Calculated properties

When cubic disilver oxide is calculated with PBE, the volume is 18.5 Å³ per atom. As measured, it has a volume of 17.98 Å³/atom (diffraction). When CdMnSe2 in Cm is calculated with PBEsol, the largest spin moment on one atom is 4.034 μB. We ran PBE on Ru2Hg2O7 in Fd-3m and found that its density of states within about 0.4 eV of the Fermi level is 0.680 states/eV per atom. We ran PBEsol on CrTaS4 in Cmmm (+0.75% uniaxial strain along [010]) and found that its density of states within about 0.2 eV of the Fermi level is 0.412 states/eV per atom, its spin polarisation near the Fermi level is 41.14 %, its largest spin moment on one atom is 2.408 μB, its energy relative to the unstrained cell is 0.553 meV/atom and its uniaxial stress, positive in tension is 1.381 GPa. When Sr2ZrHfO6 in P4/mmm is calculated with PBE, the volume is 14.4 Å³ per atom. We ran PBEsol on InGaAl2Sb4 in P-42m and found that its mean electron mass is 0.12 electron masses. When Sc2Ni2N3Cl3 in P-6m2 is calculated with SevenNet-l3i5 (machine-learned potential), the energy of formation is -0.62 eV per atom. We ran PBEsol on PtIn2 in Fm-3m (+2% biaxial strain in the (001) plane) and found that its density is 10.72 g/cm³, its mean distance to the nearest neighbour is 2.776 Å, its shortest distance from Pt to its first shell of neighbours is 2.776 Å, its longest distance from Pt to its first shell of neighbours is 2.776 Å and its strain normal to the (001) plane is -2.258 %. Experimentally, unstrained PtIn2 (damiaoite, Fm-3m) has a density of 10.94 g/cm³ (given as specific gravity). When TiMoN in R3m (on the lattice of TiMoC) is calculated with PBEsol, the density of states within about 0.2 eV of the Fermi level is 0.580 states/eV per atom and the mean Fermi velocity is 3.407 10⁵ m/s. When α-zirconium in P6_3/mmc is calculated with rSCAN, the density of states within about 0.2 eV of the Fermi level is 0.854 states/eV per atom and the mean Fermi velocity is 3.760 10⁵ m/s. We ran PET-MAD-S 1.6 (machine-learned potential) on Ta2W3CN4 in Cm and found that its energy of formation is -0.66 eV per atom. We ran PBEsol on RhAl3 in P-6m2 and found that its volume is 15.2 Å³ per atom. We ran PBE+D3(BJ) on InSb3Se3Te3 in Cm (remark: doubtful) and found that its density of states within about 0.2 eV of the Fermi level is 0.042 states/eV per atom. We ran PBEsol on In2GaP3 in Imm2 and found that its volume is 23.5 Å³ per atom. When Al2NP in R3m is calculated with BLYP, the lowest optical phonon at the zone centre (negative if imaginary) is 159.2 cm⁻¹. We ran r²SCAN on ZrPtSi2 in Pmn2_1 (+2.4% biaxial strain in the (010) plane) and found that its density of states within about 0.2 eV of the Fermi level is 0.309 states/eV per atom.